Computed values

MAX-phase InZr2N, -0.8% biaxial strain parallel to (0001)
functional: r²SCAN+rVV10
mean atomic volume: 17.2 Å3/atom

Pd4Te3SeCl8 (Cm, monoclinic)
functional: MACE-MPA-0+D3(BJ) (machine-learned potential)
mean atomic volume: 23.2 Å3/atom

CuOF (Pna21)
functional: HSE06+D3(BJ)
mean atomic volume: 10.8 Å3/atom

FeGaO3 (gallium iron oxide) (P63/mmc, hexagonal), spin-parallel state
functional: DFT-r2SCAN
mean atomic volume: 10.5 Å3/atom

Sn2Ge3Se5 (Immm, orthorhombic)
functional: DFT-r2SCAN
mean atomic volume: 24.2 Å3/atom

Zn3MgSTe3 (Amm2, orthorhombic), +1% uniaxial strain parallel to [100]
functional: DFT-PBEsol
mean atomic volume: 26.9 Å3/atom

Hf2Cu2GeSiAs2 (P-4m2)
functional: PET-OMat-S (machine-learned potential)
mean atomic volume: 16.3 Å3/atom

KAgO2 (Cmcm)
functional: vdW-DF2
remark: doubtful: it relaxed to a cell whose proportions differ from the given one's by over 8%
mean atomic volume: 20.0 Å3/atom

ZrSO (Pnma, orthorhombic)
functional: PET-MAD-S 1.6+D3(BJ) (machine-learned potential)
mean atomic volume: 16.3 Å3/atom
experiment: ZrSO (P213): volume = 15.40 Å³/atom (diffraction)

Y4Hf3Zr3O18 (Cm), at 2.5 GPa
functional: MS2
mean atomic volume: 13.8 Å3/atom

CTe2 (carbon ditelluride) (P42/mnm, tetragonal)
functional: rVV10
mean atomic volume: 35.1 Å3/atom

Sn2RuNiLa (P4/nmm, tetragonal)
functional: DFT-PBEsol
mean atomic volume: 20.5 Å3/atom